DFT results

DFT (r2SCAN) run on InAl2Sb3(100) surface in Imm2, No. 44, 8.9 Å thick finished: nearest-neighbor distance averaged over all atoms = 2.691 Å, slab thickness between the outermost nuclei = 7.364 Å, shortest nearest-neighbor distance = 2.652 Å
DFT (PBE) run on SnSi2Ge3 in P3m1, No. 156, neutral Sn vacancy (V_Sn) (site 1 of 2), supercell of 36 atoms finished: average outward displacement of the defect's nearest neighbors = -0.566 Å, maximum displacement of a host atom from its unrelaxed position = 0.655 Å
DFT (r2SCAN) run on Mo3GeSi5 in Fmm2, No. 42, Si-site As (As_Si) (next to 3 Ge, 5 Mo and 2 Si), substitution level 1/15 finished: a-axis length = 4.573 Å, length of lattice vector b = 13.72 Å, c lattice constant = 7.896 Å, ⟨d⟩ from the doped site to its 10 NNs = 2.663 Å, change in average atomic volume = 0.935 %
HSE06@PBE run on cubic diamond (carbon) finished: calculated minimum direct band gap = 6.898 eV [observed: smallest direct gap = 7.3 eV (ultraviolet reflectance with Kramers-Kronig analysis)]
DFT (r2SCAN) run on VGe2Sb(11-20) surface in R3m, No. 160, 3.6 Å thick finished: calculated bandgap energy = 0.4 eV
SevenNet-0 (machine-learned potential) run on ordered Hf0.5Ti0.5N in Pmmn, No. 59 finished: Hill shear modulus = 110.6 GPa, Young's modulus (Voigt–Reuss–Hill average) = 294.3 GPa, VRH Poisson's ratio = 0.331, polycrystalline longitudinal sound velocity = 6.663 km s⁻¹, shear sound speed (polycrystalline) = 3.352 km s⁻¹, elastic-constant Debye temperature TD = 507.4 K
DFT (LDA) run on zirconium ditelluride in P-3m1, No. 164, sheet, 1-layer (remark: doubtful: it includes the strain energy of another functional's geometry) finished: formation energy from the elements = -0.8 eV atom⁻¹
DFT (r2SCAN) run on Ni2GeSi in Pmc21, (010) surface, 17.2 Å film finished: density of states within about 0.2 eV of the Fermi energy = 0.419 states/eV per atom
DFT (PBEsol) run on Cu3Al2(100) surface in C2/m, No. 12, 7.1 Å thick finished: nearest-neighbor distance averaged over all atoms = 2.506 Å, slab thickness between the outermost nuclei = 5.899 Å, shortest nearest-neighbor distance = 2.495 Å
DFT (PBEsol) run on ordered Sc0.5In0.5N(100) surface in C2/m, No. 12, 6.9 Å thick finished: ionisation energy = 4.1 eV
DFT (PBE) run on mercury in Im-3m, No. 229 finished: cell volume per atom = 28 Å^3/atom [observed: Hg (P21/c): volume = 45.13 Å³/atom (diffraction)]
DFT (r2SCAN) run on hexagonal chromium disilicide(0001) surface, 10.6 Å thick (remark: doubtful) finished: WF = 4.2 eV [observed: CrSi2 (P6222): work function = 3.7 eV]
r2SCAN+D3(BJ) run on Hf2SnS6 in C2/m, No. 12, sheet, 1-layer finished: cleavage energy = 0.3 J/m2
PBEsol+D3(BJ) run on GaAlPSb in P3m1, (11-20) surface, 16.4 Å film finished: conduction band minimum below the vacuum level = 4.2 eV
DFT (PBE) run on CoFe in Amm2, No. 38 finished: calculated bandgap energy = 0.0 eV [observed: CoFe (phase not stated): band gap = 0 eV (metallic, no gap)]
r2SCAN+D4 run on rhombohedral antimony telluride in R-3m, No. 166 finished: harmonic mean of the directional hole effective masses = 0.099 m_0 [observed: hole mass = 0.34 m_e (trigonal, density-of-states)]
DFT (LDA) run on Ti2NCl(11-20) surface in P-6m2, No. 187, 9.0 Å thick finished: WF = 3.4 eV
HSE06@PBE run on 3R-MoS2 in R3m, sheet, 1 layer finished: calculated bandgap energy = 2.3 eV
DFT (PBE) run on TiNb2MoN4(11-20) surface in P-6m2, No. 187, 7.3 Å thick finished: nearest-neighbor distance averaged over all atoms = 2.088 Å, slab thickness between the outermost nuclei = 5.586 Å, shortest nearest-neighbor distance = 1.943 Å
DFT (PBEsol) run on IGZO in R3m, No. 160 finished: a-axis length = 3.312 Å, c lattice constant = 25.74 Å, density = 6.395 g/cm3, nearest-neighbor distance averaged over all atoms = 1.982 Å, shortest nearest-neighbor distance = 1.912 Å [observed: InGaZnO4 (R-3m): density = 6.1 g/cm³ (single crystal, epitaxial film, X-ray reflectivity)]
DFT (LDA) run on periclase (magnesium oxide), (001) surface plane, 17.0 Å thick finished: calculated minimum direct band gap = 3.823 eV [observed: bulk MgO (rock-salt, Fm-3m): band gap = 8.0 eV (approximate value)]
SCAN run on MgCdSe2 in P3m1 (remark: doubtful: it includes the strain energy of another functional's geometry) finished: formation energy from the elements = -1.1 eV atom⁻¹
vdW-DF2 run on MgSiO3, (100) film, about 10 Å thick (on the ordered crystal's own axes), with Sn for the outermost Si finished: calculated bandgap energy = 2.3 eV
HSE06@PBE run on TlNaF2(11-20) surface in R-3m, No. 166, 5.2 Å thick finished: calculated bandgap energy = 3.6 eV